First-principles data

Task: estimate the HSE06 result for MgAuAgIn in F-43m.
Answer: C44 52.12 GPa and isotropic Poisson ratio (VRH) 0.370

Q: What does PBEsol give for La3YTe4F4 in P2/m?
A: The bulk modulus B is 54 GPa.

Task: estimate the PET-OMAD-S (machine-learned potential) result for HfPtCuZn in F-43m (on the lattice of TaPtCuZn) (remark: without LO-TO splitting).
Answer: highest phonon wavenumber at q = 0 (without LO–TO splitting) 181 cm-1

Task: estimate the MACE-MPA-0 (machine-learned potential) result for Ti2NbWAl2 in I4mm.
Answer: heat of formation -0.3 eV atom⁻¹

Q: What does LDA give for Zr2TiSSe5 in Cm (at 1 GPa)?
A: The DOS within ~0.2 eV of E_F is 0.194 states/eV per atom.

Task: estimate the revTPSS result for MnReRh4Al6 in I4/mmm.
Answer: net magnetization 0.3 μB per atom

Q: What does HISS give for SrCdF4 in I41/a?
A: The electron effective mass is 0.55 m₀.

Q: What does PBEsol give for ordered Sn0.25Ge0.75 in P-4m2?
A: The mean atomic volume is 26 Å^3/atom.

Q: What does HSE12s give for Sc2HfIr2 in P-3m1?
A: The DOS within ~0.2 eV of E_F is 0.534 states/eV per atom, the Hill-averaged shear modulus G_H is 57.31 GPa, the VRH Young's modulus is 152.0 GPa, the C11 is 229.7 GPa, the C12 is 113.0 GPa and the C13 is 115.0 GPa.

Task: estimate the MACE-MPA-0 (machine-learned potential) result for BaSrCa2Bi2O in I4mm.
Answer: heat of formation -1.6 eV atom⁻¹

Q: What does r2SCAN give for InB4P3As2 in R3m (at 1.5 GPa) (remark: without LO-TO splitting)?
A: The highest phonon wavenumber at q = 0 (without LO–TO splitting) is 779 cm-1.

Q: What does PBEsol give for CoPt2 in Immm (on the lattice of RhPt2)?
A: The lowest ω_opt(Γ) (< 0 if imaginary) is 90.38 cm-1.

Task: estimate the HSE06 result for Ti2NiAg in P4mm.
Answer: DOS within ~0.2 eV of E_F 0.458 states/eV per atom and mean Fermi speed 4.556 10⁵ m/s

Task: estimate the HSE06 result for InAuI2 in C2/m (+1% uniaxial strain along [100], other dimensions held).
Answer: computed band gap 1.3 eV

Task: estimate the r2SCAN result for AgCuGa2TeS3 in Cm.
Answer: average distance from Te to its 4 nearest neighbors 2.648 Å and average distance from S to its 4 nearest neighbors 2.370 Å

Q: What does SevenNet-l3i5 (machine-learned potential) give for HgBe3S3Te in R3m?
A: The heat of formation is -0.7 eV atom⁻¹.

Task: estimate the r2SCAN result for In3PAsSb in C222.
Answer: calculated density 5.343 g/cm3, avg. NN distance r_NN 2.646 Å, unit cell dimension a 6.190 Å, length of lattice vector b 18.56 Å, lattice parameter c 6.190 Å and avg. NN distance at the In site (4 neighbors) 2.683 Å

Q: What does vdW-DF-cx give for AlZn3 in R-3m?
A: The mean atomic volume is 15 Å^3/atom.

Task: estimate the PBEsol result for Be2Zn2STe3 in Pm.
Answer: computed band gap 1.1 eV

Task: estimate the r2SCAN result for Be2Zn3SSe4 in R3m.
Answer: mean atomic volume 20 Å^3/atom

Q: What does vdW-DF-cx give for CS14 in R-3m (at 4.5 GPa) (remark: without LO-TO splitting)?
A: The highest phonon wavenumber at q = 0 (without LO–TO splitting) is 1503 cm-1.

Task: estimate the r²SCAN+SOC result for SrScS2Cl in C2/m (remark: doubtful: it includes the strain energy of another functional's geometry).
Answer: heat of formation -2.3 eV atom⁻¹

Q: What does PET-OMat-S (machine-learned potential) give for Au4Si in I-42m?
A: The mean atomic volume is 18 Å^3/atom.

Task: estimate the PBEsol result for Ga4CN2O in I-42m (on the lattice of Al4CN2O).
Answer: computed band gap 2.0 eV

Q: What does r2SCAN give for Rb4AuBr3 in Cmmm?
A: The mean atomic volume is 42 Å^3/atom.

Q: What does optB88-vdW give for SrGa2S4 in I422?
A: The heat of formation is -1.3 eV atom⁻¹.

Q: What does LDA give for CsNaPdO2 in C2/m?
A: The computed minimum direct band gap is 1.210 eV.

Q: What does r2SCAN give for GaAl2N3 in P-3m1 (remark: without LO-TO splitting)?
A: The highest phonon wavenumber at q = 0 (without LO–TO splitting) is 793 cm-1.

Task: estimate the r²SCAN0 result for MgZn3Se2Te2 in P3m1 (at 8 GPa).
Answer: computed minimum direct band gap 2.990 eV

Task: estimate the evGW0@PBEsol result for ordered Mg0.125Cd0.875S in P3m1.
Answer: computed minimum direct band gap 2.117 eV

Task: estimate the PBEsol result for SrZn5 in P6/mmm.
Answer: mean atomic volume 19 Å^3/atom
As measured, SrZn5 (Pnma) has a volume of 19.59 Å³/atom (diffraction).

Q: What does optB88-vdW give for BaCa2F6 in Immm?
A: The mean atomic volume is 16 Å^3/atom.